DFT results

When BaSr3Mg2As4 (#8) (lattice parameters set to BaSr3Mg2P4 values) is calculated with LMBJ, the calculated minimum vertical band gap is 1.772 eV.
When BaPb2SnTe4 (#10) is calculated with r²SCAN, the calculated minimum vertical band gap is 0.970 eV.
When NaAuO2 (#63) is calculated with HSE06, the calculated minimum vertical band gap is 3.284 eV.
We ran HSE06 on c-BN (under uniaxial strain of -1.5% in the [111] direction, other dimensions fixed) and found that its calculated minimum vertical band gap is 10.41 eV. In experiments on BN (hexagonal (layered), P63/mmc), the smallest direct gap is 6.42 eV (film, 300 K, photocurrent excitation spectroscopy).
We ran LDA on Sr6S5Se (#12) ((001) plane strained biaxially by +2.25%, remaining dimensions unchanged) and found that its calculated minimum vertical band gap is 2.717 eV.
We ran mBEEF on MgZnS2 (#33) ((001) plane strained biaxially by +1%) and found that its calculated minimum vertical band gap is 3.745 eV.
When RbK2H2F (#139) ((001) plane strained biaxially by +1.5%, remaining dimensions unchanged) is calculated with MS1, the calculated minimum vertical band gap is 4.523 eV.
We ran PBE0 on Sr2ZnO3 (#62) ((100) plane strained biaxially by +2%) and found that its calculated minimum vertical band gap is 4.855 eV.